Computed values

Formula, Space group, System, Theory, Remark, E_f [eV atom⁻¹], experiment
Ga8Te3Se, Amm2, -, r2SCAN meta-GGA, -, 0.02, -
Ir3P2, P-4m2, -, DFT (PBEsol), -, -0.34, -
Ca3Cu7MgZn, R-3m, R-3m order with 100% unlike pairs, DFT (PBEsol), -, -0.11, -
NbSnS4, Pmmn, -, r2SCAN meta-GGA, doubtful: it includes the strain energy of another functional's geometry, -0.58, -
TaMo3Se6Te2, P-6m2, -, r2SCAN+D3(BJ), doubtful: it includes the strain energy of another functional's geometry, -0.62, -
SrPbSe2, P4/mmm, -, DFT (PBEsol), -, -1.31, -
WRu3NiSi5, P4mm, -, MACE-MPA-0 (machine-learned potential), -, -0.42, -
NbNi, P4/mmm, -, MACE-MPA-0 (machine-learned potential), -, -0.14, "Nb6.5Ni6.5 (alloy, R-3m): formation enthalpy = -293.8 kJ/mol, or -0.2342 eV/atom (calorimetry)"
Pd4Pt4Si3Ge, I4mm, -, DFT-LDA, doubtful: it includes the strain energy of another functional's geometry, -0.59, -
MoCu, R-3m, -, HSE06 hybrid DFT, doubtful: it includes the strain energy of another functional's geometry, 0.46, -
Zr5Bi4, P63/mcm, -, PET-MAD-S 1.6 (machine-learned potential), -, -0.42, -
BaSn5, P6/mmm, -, HSE06 hybrid DFT, -, -0.28, -